Simulation summary

At the PET-OMat-S (machine-learned potential) level, Pu2C3-type Y2C3 (ε_[001] = +0.8%, uniaxial) shows a total energy per atom referenced to zero strain of 0.594 meV/atom and an applied uniaxial stress (σ > 0 for tension) of 1.642 GPa.

At the rVV10 level, orthorhombic NOF [P2_12_12_1] (remark: doubtful) shows a volume of 13.5 Å³/atom.

At the r2SCAN+D3(BJ) level, orthorhombic ordered VS0.5Se1.5 [Pmm2] shows a maximum atom-resolved spin moment of 1.135 Bohr magnetons.

According to r²SCAN, monoclinic Au3BiSe4 [C2/m] has a ΔEf of -0.11 eV atom⁻¹.

At the GGA-PBEsol level, trigonal MgCu2Zn3Si2 [P3m1] shows a ΔEf of 0.03 eV atom⁻¹.

Experimentally, unstrained MoN (hexagonal, ordered, P63mc) has a band gap of 0 eV (a metal, no gap). At the LDA level, NiAs-type MoN [P6_3/mmc] (under +1.8% shear between [11-20] and [1-100]) shows a calculated energy band gap of 0.00 eV.

Measurements on unstrained Rh (Fm-3m) find a volume of 13.75 Å³/atom (diffraction). According to MEAM (force field), Rh (ε_[111] = +1.2%, uniaxial) has a volume of 13.8 Å³/atom.

At the WC level, tetragonal ScPtCo2 [P4/mmm] (parallel spins) shows a net magnetization of 0.65 μ_B/atom.

At the GGA-PBEsol level, 9R perovskite BaSiO3 ((0001) plane strained biaxially by -1.5%) (remark: doubtful: two programs disagree under PBEsol) shows a total energy per atom referenced to zero strain of 6.643 meV/atom.

At the LDA level, monoclinic AuZn [P2_1/m] shows an electronic DOS in a window of about ±0.2 eV centered on the Fermi energy of 0.257 states/eV per atom.

According to GGA-PBEsol, trigonal Cu2CrGaO4 [P-3m1] (parallel spins) has a maximum atom-resolved spin moment of 2.814 Bohr magnetons.

At the GGA-PBEsol level, rhombohedral K5AuAs2 [R-3m] (remark: doubtful) shows a hole eff. mass (directional harmonic avg.) of 2.299 mₑ.

At the r2SCAN+D3(BJ) level, tetragonal Sr3Al [P4/mmm] (remark: doubtful: it includes the strain energy of another functional's geometry) shows a ΔEf of -0.05 eV atom⁻¹.

According to HSE, a two-dimensional crystal of Mo2S2SeTe (ε_biax = +2.4% in plane) (remark: doubtful: two programs disagree under PBEsol) has a spectral absorptance of the suspended film at a wavelength of 589 nm of 4.420 % and a spectral absorptance of the suspended film at a wavelength of 193 nm of 13.69 %.

According to GGA-PBEsol, orthorhombic Ti5Si [Cmmm] (remark: doubtful: it relaxed to a cell whose proportions differ from the given one's by over 8%) has a ΔEf of -0.31 eV atom⁻¹.

According to r²SCAN, Ti2TeSe [P-6m2] has a ΔEf of -0.93 eV atom⁻¹.